{"compound": "WNbS2Se2", "space_group": "P-6m2", "method": "r2SCAN", "N(E) within ~0.2 eV of E_F [states/eV per atom]": 0.433}
{"compound": "ZnBaOS", "space_group": "Cmcm", "system": "+2.4% biaxial strain parallel to (100)", "method": "PBE+D3(BJ)", "calculated band gap E_g [eV]": 2.36, "observed": "unstrained ZnBaOS (Cmcm): band gap 3.9 eV (powder, diffuse reflectance)"}
{"compound": "SnZrS2Se2", "system": "freestanding sheet, biaxially strained in plane by +2.4%", "method": "WC", "N(E) within ~0.2 eV of E_F [states/eV per atom]": 0.186}
{"compound": "TiHfAs2Br2", "system": "freestanding sheet, biaxially strained in plane by +1%", "method": "HSE06", "calculated band gap E_g [eV]": 2.13}
{"compound": "Ta4WC5", "space_group": "R-3m", "method": "PBEsol", "ΔH_f [eV/atom]": -0.49}
{"compound": "cubic NbKO3", "system": "+0.75% biaxial strain parallel to (001)", "method": "AM05", "strain energy E_s [meV per atom]": 1.658, "avg. in-plane stress (+ = tension) [GPa]": 3.283}
{"compound": "ordered Al0.75In0.25As", "space_group": "P-43m", "system": "constrained to the InGa3As4 lattice", "method": "r2SCAN+D4", "wavenumber of the lowest-lying optical phonon at the Brillouin zone centre (negative if imaginary) [cm⁻¹]": 74.63}
{"compound": "Ni3PtTi4Si4", "space_group": "Pm", "system": "+1.2% biaxial strain parallel to (001)", "method": "r2SCAN", "a-axis lattice constant [angstrom]": 6.263, "lattice constant b [angstrom]": 3.720, "unit-cell parameter c [angstrom]": 7.021, "crystal density [g cm⁻³]": 6.852, "nearest-neighbor distance averaged over all atoms [angstrom]": 2.413, "shortest Si–neighbor distance in the first coordination shell [angstrom]": 2.272}
{"compound": "SnPb2Se4", "space_group": "Ama2", "method": "AM05", "m_e* [m₀]": 0.42}
{"compound": "InGaAsSb", "space_group": "P3m1", "system": "+1.5% shear strain between [0001] and [1-100]", "method": "PBEsol", "wavenumber of the lowest-lying optical phonon at the Brillouin zone centre (negative if imaginary) [cm⁻¹]": 37.45}
{"compound": "MgO", "space_group": "F-43m", "system": "on the lattice of ZnO", "method": "PW91", "Hill-averaged shear modulus G_H [GPa]": 43.08, "Young's modulus E in the Hill approximation [GPa]": 115.0, "elastic modulus C44 [GPa]": 78.30, "observed": "unstrained MgO (phase not stated): Young's modulus 316 GPa (ceramic, 298 K, dense, single-phase); unstrained MgO (rock salt, Fm-3m): shear modulus 130.3 GPa (single crystal, 300 K, Brillouin light scattering with XRD)"}
{"compound": "Cs2Tl2I3Cl3", "space_group": "R3m", "system": "+1% biaxial strain in the (0001) plane", "method": "LDA", "hole conductivity effective mass (directional harmonic mean) [m₀]": 0.669}
{"compound": "AlP", "space_group": "P6_3mc", "system": "at 10 GPa", "method": "LDA", "V/N [Å^3/atom]": 18.4}
{"compound": "Bi2ZrZn4As2", "space_group": "P4/mmm", "method": "PBE", "N(E) within ~0.2 eV of E_F [states/eV per atom]": 0.395}
{"compound": "Zr2SrBaO6", "space_group": "Cmmm", "method": "PBEsol", "V/N [Å^3/atom]": 14.2}
{"compound": "ScN", "space_group": "F-43m", "system": "constrained to the GaN lattice", "method": "PBE", "static dielectric constant ε_0": 11.7, "observed": "ScN (Fm-3m): static permittivity 29.5 (film, spectroscopic ellipsometry)"}
{"compound": "WSTe", "space_group": "P-3m1", "method": "PBE+D3(BJ)", "crystal density [g cm⁻³]": 9.244, "nearest-neighbor distance averaged over all atoms [angstrom]": 2.572, "a-axis lattice constant [angstrom]": 3.313, "unit-cell parameter c [angstrom]": 25.97, "avg. NN distance at the W site (6 neighbors) [angstrom]": 2.572}
{"compound": "ReMoTa2S8", "space_group": "Cm", "system": "-1.2% biaxial strain parallel to (100)", "method": "PBE+D3(BJ)", "strain energy E_s [meV per atom]": 4.510, "avg. in-plane stress (+ = tension) [GPa]": -3.200}
{"compound": "NbTaNa2O6", "space_group": "R3", "method": "LDA", "remark": "without LO-TO splitting", "maximum zone-center phonon frequency (no LO-TO splitting) [cm⁻¹]": 938}
{"compound": "Zn2Ca5O7", "space_group": "C2/m", "method": "SevenNet-l3i5 (machine-learned potential)", "V/N [Å^3/atom]": 13.0}
{"compound": "BiSbSe2Te", "space_group": "R3m", "system": "-0.75% biaxial strain parallel to (0001)", "method": "LDA", "V/N [Å^3/atom]": 28.0}
{"compound": "1T-PtSe2", "method": "rev-vdW-DF2", "V/N [Å^3/atom]": 20.6, "observed": "volume 20.18 Å³/atom (diffraction)"}
{"compound": "HgCd2Se3", "space_group": "P3m1", "method": "PBEsol", "remark": "doubtful", "elastic modulus C44 [GPa]": 12.09, "Poisson's ratio ν_H in the Hill approximation": 0.379, "polycrystalline longitudinal elastic wave velocity v_l [km/s]": 3.305, "isotropic aggregate V_S [km/s]": 1.458, "θ_D from elastic constants [K]": 160.4}
{"compound": "PbBa4O5", "space_group": "I4/mmm", "method": "HSE06", "calculated band gap E_g [eV]": 1.92}
{"compound": "SbPN2Cl4", "space_group": "Cm", "method": "PBE+D3(BJ)", "avg. NN distance at the Sb site (2 neighbors) [angstrom]": 1.946}
{"compound": "B1 InN", "system": "constrained to the HfN lattice", "method": "PBEsol", "K_0 [GPa]": 286, "observed": "unstrained InN (Fm-3m): bulk modulus 170 GPa"}
{"compound": "chalcopyrite GaAgSe2", "system": "at 1.5 GPa", "method": "PBEsol", "a-axis lattice constant [angstrom]": 5.888, "unit-cell parameter c [angstrom]": 11.04, "crystal density [g cm⁻³]": 5.824, "nearest-neighbor distance averaged over all atoms [angstrom]": 2.460, "avg. NN distance at the Ga site (4 neighbors) [angstrom]": 2.420, "observed": "GaAgSe2 (chalcopyrite, I-42d) at ambient pressure: a = 5.985, c = 10.9 Å (298 K), density 5.84 g/cm³ (X-ray)"}
{"compound": "Ti2HfSr3O9", "space_group": "P4/mmm", "system": "at 4 GPa", "method": "r2SCAN", "remark": "doubtful", "hole conductivity effective mass (directional harmonic mean) [m₀]": 1.270}
{"compound": "V2SeS", "space_group": "C2/m", "system": "-0.75% uniaxial strain along [010]", "method": "PBEsol", "a-axis lattice constant [angstrom]": 13.51, "lattice constant b [angstrom]": 3.187, "unit-cell parameter c [angstrom]": 5.707, "crystal density [g cm⁻³]": 6.328, "nearest-neighbor distance averaged over all atoms [angstrom]": 2.357, "shortest V–neighbor distance in the first coordination shell [angstrom]": 2.282}
{"compound": "CaGe", "space_group": "Cmcm", "system": "constrained to the CaSi lattice", "method": "LDA", "calculated band gap E_g [eV]": 0.00}
{"compound": "Ti2SrCaO6", "space_group": "P4/mmm", "method": "PBEsol", "calculated band gap E_g [eV]": 1.80}
{"compound": "GeTa2C2Sn", "space_group": "P3m1", "system": "-1% biaxial strain parallel to (0001)", "method": "LDA", "calculated band gap E_g [eV]": 0.00}